Simulation summary

2H-molybdenum diselenide, on the r2SCAN+rVV10 structure by r2SCAN+rVV10 with independent particles and HSE06's gap → electronic permittivity 13.0 [observed: electronic permittivity = 17.1 (2H, in the basal plane, infrared reflectivity)]
lanthanum copper oxyselenide [P4/nmm], on the r2SCAN structure by an optimally tuned hybrid with spin-orbit coupling → calculated band gap 3.0 eV [observed: band gap = 2.82 eV]
Al2Mg3O12Si3 [Ia-3d] by revPBE+D3 → formation energy -2.8 eV/atom [observed: formation enthalpy = -6282.1 kJ/mol (pyrope, 298 K)]
claudetite (arsenic(III) oxide) [P21/c], on the r2SCAN+rVV10 structure by G₀W₀@PBE → calculated least direct gap 5.88 eV [observed: band gap = 4.0 eV (monoclinic)]
AsNb2Rb3Se11 [Cc] by optB88-vdW → volume 29 Å³/atom [observed: volume = 29.12 Å³/atom (diffraction)]
Hg3Se2Br2 [C2/m] by PBE0 → calculated least direct gap 3.35 eV [observed: band gap = 2.22 eV (direct)]
pseudowollastonite-type strontium metasilicate by AM05 → lattice constant a 12.374 Å, lattice constant b 7.168 Å, lattice constant c 10.891 Å, cell angle β 111.69 degrees [observed: a = 12.305, b = 7.129, c = 10.861 Å (single crystal, single-crystal diffraction, on the paper's own axes)]
rock-salt europium telluride by HSE06+D3 → volume 34 Å³/atom [observed: volume = 35.68 Å³/atom (diffraction)]
perovskite O3TiY [Pnma] by revTPSS → volume 12 Å³/atom [observed: volume = 11.47 Å³/atom (127 K, diffraction)]
phenacite (beryllium silicate) by vdW-DF2 → bulk modulus 172 GPa [observed: bulk modulus = 201 GPa (phenakite, single crystal, isothermal, single-crystal XRD compression)]
Ga2Ru [Fddd] by revPBE → lattice constant a 4.811 Å, lattice constant b 8.317 Å, lattice constant c 8.799 Å [observed: a = 8.19, c = 8.712 Å (orthorhombic TiSi2 type, ceramic, powder XRD, on the paper's own axes)]
CdI2-type vanadium(II) chloride [P-3m1] by rev-vdW-DF2 → lattice constant a 3.479 Å, lattice constant c 5.866 Å [observed: a = 3.6, c = 5.84 Å (CdI2 type, 298 K)]
BaCu2GeS4 [P3121] by DFT-PBEsol → volume 21 Å³/atom [observed: BaCu2GeS4 (P31): volume = 21.65 Å³/atom (diffraction)]
Cr2(SO4)3 [R-3] by optB86b-vdW (remark: in its own antiferromagnetic order) → magnetic moment 0.0 μB/atom
KH [Fm-3m], on the r2SCAN structure by AFQMC → cohesive energy 1.88 eV per atom [observed: cohesive energy = 88 kcal/mol]
dicalcium nitride [R-3m] by r2SCAN+rVV10, at 300 K with vibrations → volume 24 Å³/atom [observed: volume = 24.02 Å³/atom (298 K, diffraction)]
cobalt disulfide [Pa-3] by r2SCAN+D4 → lattice constant a 5.504 Å [observed: a = 5.535 Å]
monoclinic HfO2 [P21/c] by LAK → volume 12 Å³/atom [observed: volume = 11.53 Å³/atom (diffraction)]
La3Si2 [P4/mbm] by rVV10 → magnetic moment 0.1 μB/atom
C49 zirconium disilicide by PBE0 → lattice constant a 3.684 Å, lattice constant b 14.754 Å, lattice constant c 3.647 Å [observed: a = 3.697, b = 14.74, c = 3.666 Å (powder, Debye-Scherrer X-ray diffraction, on the paper's own axes)]
thallium [P63/mmc] by SCAN → elastic constant C33 53.8 GPa, elastic constant C44 7.4 GPa, elastic constant C66 2.4 GPa [observed: C33 = 54.9 GPa (hexagonal, single crystal, 298 K), C44 = 7.3 GPa (hexagonal, single crystal, 298 K), C66 = 2.7 GPa (hcp, 300 K)]
trigonal selenium by r2SCAN0 → electronic permittivity 5.64 [observed: electronic permittivity = 13.3 (along c, 298 K, crystalline)]
perovskite KNiF3 [Pm-3m] by RPBE → formation energy -2.1 eV/atom
CsLu7Se11 [Cmce] by PBE+D3 → volume 28 Å³/atom [observed: volume = 28.19 Å³/atom (293 K, diffraction)]